{"compound": "monoclinic SnInNb3", "space_group": "P2_1/m, no. 11", "method": "r²SCAN", "formation energy from the elements [eV per atom]": -0.13}
{"compound": "tetragonal phosphorus pentoxide", "space_group": "P4_12_12, no. 92", "method": "r²SCAN", "electron effective mass in the ab plane [m_e]": 0.55, "effective mass of electrons along the crystallographic c axis [m_e]": 0.49}
{"compound": "hexagonal BiAu3", "space_group": "P6_3/mmc, no. 194", "method": "HSE", "calculated electronic band gap E_g with SOC included [eV]": 0.00}
{"compound": "cubic BiLaBa2O6", "space_group": "Fm-3m, no. 225", "method": "HSE", "calculated bandgap energy [eV]": 3.81, "measured": "BiLaBa2O6 (C2/m): band gap 1.6 eV (optical absorption)"}
{"compound": "tetragonal AlRh4", "space_group": "I4/m, no. 87", "method": "r²SCAN", "formation energy from the elements [eV per atom]": -0.41}
{"compound": "trigonal SbS", "space_group": "P-3m1, no. 164", "method": "r2SCAN+rVV10", "Sb 5s contribution to N(E_F) in states per eV per Sb atom": 0.002, "Sb 5p contribution to N(E_F) in states per eV per Sb atom": 0.070, "S 3p contribution to N(E_F) in states per eV per S atom": 0.006}
{"compound": "orthorhombic ZrNiS2", "space_group": "Pnma, no. 62", "method": "r²SCAN", "shear modulus [GPa]": 56.5, "Young's modulus E [GPa]": 144, "Poisson coefficient": 0.27, "theoretical density [g/cm^3]": 5.17, "bulk modulus (K) [GPa]": 105, "universal anisotropy index A^U": 0.15}
{"compound": "rhombohedral Fe4NiZnO8", "space_group": "R3m, no. 160", "method": "HSE", "calculated bandgap energy [eV]": 2.75, "measured": "Ni0.5Zn0.5Fe2O4 (alloy, Fd-3m): optical gap 2.02 eV (ceramic, direct, sintered at 700 C)"}
{"compound": "monoclinic VSe3", "space_group": "P2_1/m, no. 11", "method": "r2SCAN+rVV10", "vanadium 3d occupation number per atom": 3.8, "centre of gravity of the occupied V 3d states with respect to the top of the valence band [eV]": -1.92, "selenium 4p occupation number per atom": 4.3, "centre of gravity of the occupied Se 4p states with respect to the top of the valence band [eV]": -3.45}
{"compound": "monoclinic C2H4LiN5O6", "space_group": "C2/c, no. 15", "method": "r2SCAN+rVV10", "formation energy from the elements [eV per atom]": -0.53}
{"compound": "orthorhombic Hg2K", "space_group": "Imma, no. 74", "method": "r²SCAN", "C11 [GPa]": 26.6, "C12 [GPa]": 10.0, "C13 [GPa]": 17.0, "C22 [GPa]": 20.7, "C23 [GPa]": 12.2, "C33 [GPa]": 21.5}
{"compound": "monoclinic AlBi3Sb2O11", "space_group": "Pc, no. 7", "method": "r²SCAN", "calculated bandgap energy [eV]": 3.46}